Calculated properties

Task: estimate the DFT (PBEsol) result for MgSiO3 (magnesium metasilicate) [Cm] (biaxial ε∥ = -1.5%, (100) plane).
Answer: mean atomic volume 10.1 Å³/atom
As measured, unstrained MgSiO3 (Pbca) has a volume of 10.42 Å³/atom (diffraction).